Computed values

Crystal, Symmetry, Case, Method, Remark, Result, measured
HfMn6Sn6, #191, uniaxial strain ε = -1.5% along [0001], DFT (PBEsol), -, volume 16 Å³/atom, -
La2RhZn, #123, -, BLYP, -, volume 26 Å³/atom, -
Li4NbO4, #87, -, MS2, doubtful: it includes the strain energy of another functional's geometry, energy of formation -2.3 eV/atom, -
Zr3Ni3Sb4, #220, at a pressure of 2.5 GPa, PET-OMAD-S (machine-learned potential), -, lowest optical phonon at the zone centre (negative if imaginary) 81.55 cm⁻¹, -
Pb2O3, Cmcm, -, MACE-MPA-0 (machine-learned potential), doubtful: it includes the strain energy of another functional's geometry, energy of formation -1.1 eV/atom, Pb2O3 (P21/c): formation enthalpy -491.7 kJ/mol (298 K)
H2SnWO6, R-3, -, PET-OMAD-S (machine-learned potential), without LO-TO splitting, top optical phonon 1325 cm-1, -
bismuth dioxide, #136, starting from the rutile prototype, MACE-MPA-0 (machine-learned potential), -, volume 16 Å³/atom, "BiO2 (P21/m): volume 23.80 Å³/atom (298 K, diffraction)"
Ga4TeSeS2, Ama2, -, r2SCAN meta-GGA, -, hole mass (harmonic mean over directions) 0.508 m_e; energy relative to the Fmm2 order -0.264 meV/atom, -